DFT results

Q: What does AM05 give for Bi3 Cd4 Cs1 (space group P4/mmm) (+2.4% axial strain along [110] at fixed cross-section)?
A: The near-Fermi-level density of states (DOS, window half-width ≈ 0.2 eV) is 0.183 states/eV per atom.

Q: What does DFT-r2SCAN give for NaUO4 (space group R-3m) (+3.6% biaxial strain in the (0001) plane)?
A: The near-Fermi-level density of states (DOS, window half-width ≈ 0.2 eV) is 0.412 states/eV per atom and the average in-plane normal stress (+ tensile, − compressive) is 8.717 GPa.

Q: What does DFT-HSE06 give for Co3 Mn1 Pt2 (space group C2/m) (+1.5% uniaxial strain parallel to [010]) (remark: doubtful: the cell isn't fully relaxed)?
A: The near-Fermi-level density of states (DOS, window half-width ≈ 0.2 eV) is 0.297 states/eV per atom, the electron spin polarization in an energy window around EF is -33.21 %, the largest local magnetic moment (spin contribution) is 4.169 μB, the energy difference ΔE with respect to the unstrained lattice is 4.748 meV/atom and the uniaxial normal stress (compression negative) is -0.601 GPa.

Task: estimate the HISS result for Cu1 Ni1 O2 (space group I4_122) (+3% equibiaxial strain in (100)).
Answer: near-Fermi-level density of states (DOS, window half-width ≈ 0.2 eV) 0.304 states/eV per atom, energy difference ΔE with respect to the unstrained lattice 11.44 meV/atom and average in-plane normal stress (+ tensile, − compressive) 6.400 GPa

Q: What does DFT-PBEsol give for ordered Hf0.5Zr0.5CoPtZn (space group P-4m2) (with the lattice vectors of HfZrCo2Ni2Zn2)?
A: The near-Fermi-level density of states (DOS, window half-width ≈ 0.2 eV) is 0.672 states/eV per atom, the electron spin polarization in an energy window around EF is -3.88 % and the largest local magnetic moment (spin contribution) is 0.276 μB.

Task: estimate the DFT-PBEsol result for V7 Zn1 (space group I4/mmm).
Answer: near-Fermi-level density of states (DOS, window half-width ≈ 0.2 eV) 1.391 states/eV per atom, shear modulus (VRH average) 41.62 GPa, modulus of elasticity (Hill average) 116.2 GPa, elastic stiffness coefficient c11 254.4 GPa, elastic stiffness coefficient c12 150.3 GPa and elastic stiffness coefficient c13 153.0 GPa

Task: estimate the DFT-PBEsol result for Te6 Ti3 V1 (space group R-3).
Answer: near-Fermi-level density of states (DOS, window half-width ≈ 0.2 eV) 0.722 states/eV per atom, electron spin polarization in an energy window around EF 9.29 % and largest local magnetic moment (spin contribution) 1.682 μB

Q: What does DFT (LDA) give for Ge1 Mn3 (space group Pm-3m) (120° spin structure)?
A: The near-Fermi-level density of states (DOS, window half-width ≈ 0.2 eV) is 0.945 states/eV per atom, the mean carrier speed at the Fermi energy is 1.931 10⁵ m/s and the largest local magnetic moment (spin contribution) is 2.192 μB.
Experimentally, Ge1 Mn3 (P63/mmc) has an ordered moment of 2.5 μB (for Mn, roughly, at 100 K, by neutron diffraction, on a powder).

Q: What does r2SCAN+rVV10 give for C6 Ge3 Pb1 (space group R3m)?
A: The near-Fermi-level density of states (DOS, window half-width ≈ 0.2 eV) is 0.108 states/eV per atom.

Task: estimate the DFT-PBEsol result for VFe (space group P4/nmm).
Answer: near-Fermi-level density of states (DOS, window half-width ≈ 0.2 eV) 0.643 states/eV per atom, mean carrier speed at the Fermi energy 3.318 10⁵ m/s, electron spin polarization in an energy window around EF 6.06 % and largest local magnetic moment (spin contribution) 1.861 μB
Measurements on VFe (Pm-3m) find an ordered moment of 0.9 μB (for Fe, ordered alloy, sublattice average, slight atomic disorder, neutron diffraction).

Task: estimate the MS2 result for Mo1 N1 (space group Pnma).
Answer: near-Fermi-level density of states (DOS, window half-width ≈ 0.2 eV) 0.396 states/eV per atom and relative energy vs. the P63/mmc polymorph -15.28 meV/atom

Q: What does r2SCAN-L give for Ge1 Se2 (space group R-3m) (with the lattice vectors of HfSe2)?
A: The near-Fermi-level density of states (DOS, window half-width ≈ 0.2 eV) is 0.308 states/eV per atom and the mean carrier speed at the Fermi energy is 2.259 10⁵ m/s.